Calculated properties

Formula  Space group  Functional  Result  experiment
Mg2TeS  I-42d  DFT-HSE06  theoretical smallest direct gap 3.40 eV; theoretical band-gap energy (incl. SOC) 3.27 eV  -
MgHgS2  I-42d  DFT-HSE06  theoretical smallest direct gap 2.31 eV  -
barium nickel tungstate  Fm-3m  DFT-HSE06  theoretical smallest direct gap 4.60 eV; theoretical band-gap energy (incl. SOC) 4.42 eV  band gap 3.2 eV (powder, UV-visible diffuse reflectance)
ZnAlSbTe  Pmm2  DFT-HSE06  theoretical smallest direct gap 1.55 eV; theoretical band-gap energy (incl. SOC) 1.18 eV  -
NaNbN2  R-3m  DFT-HSE06  theoretical smallest direct gap 2.22 eV; theoretical band-gap energy (incl. SOC) 1.88 eV  -
TlBS2  R-3m  DFT-HSE06  theoretical smallest direct gap 2.63 eV  -
K2ZnS2  Ibam  DFT-HSE06  theoretical smallest direct gap 3.91 eV  optical gap 3.9 eV (powder, diffuse reflectance)
stannite Cu2ZnSiTe4  I-42m  DFT-HSE06  theoretical smallest direct gap 1.16 eV; theoretical band-gap energy (incl. SOC) 0.81 eV  band gap 1.47 eV (tetragonal), band gap 1.47 eV (stannite, 300 K, direct)
AuScO2  R-3m  DFT-HSE06  theoretical smallest direct gap 2.95 eV; theoretical band-gap energy (incl. SOC) 2.70 eV  -
ZnInGeAs3  Cm  DFT-HSE06  theoretical smallest direct gap 0.31 eV; theoretical band-gap energy (incl. SOC) 0.24 eV  -
CaGeF6  R-3  DFT-HSE06  theoretical smallest direct gap 9.12 eV; theoretical band-gap energy (incl. SOC) 9.01 eV  -
alpha-Ga2O3  R-3c  DFT-HSE06  theoretical smallest direct gap 4.89 eV; theoretical band-gap energy (incl. SOC) 4.64 eV; mass per unit volume 6.47 g/cm^3; decomposition energy (negative if stable) 29 meV/atom  smallest direct gap 5.3 eV (α (corundum)), band gap 5.1 eV (α, corundum), density 6.4762 g/cm³ (α (corundum), 297 K, X-ray density)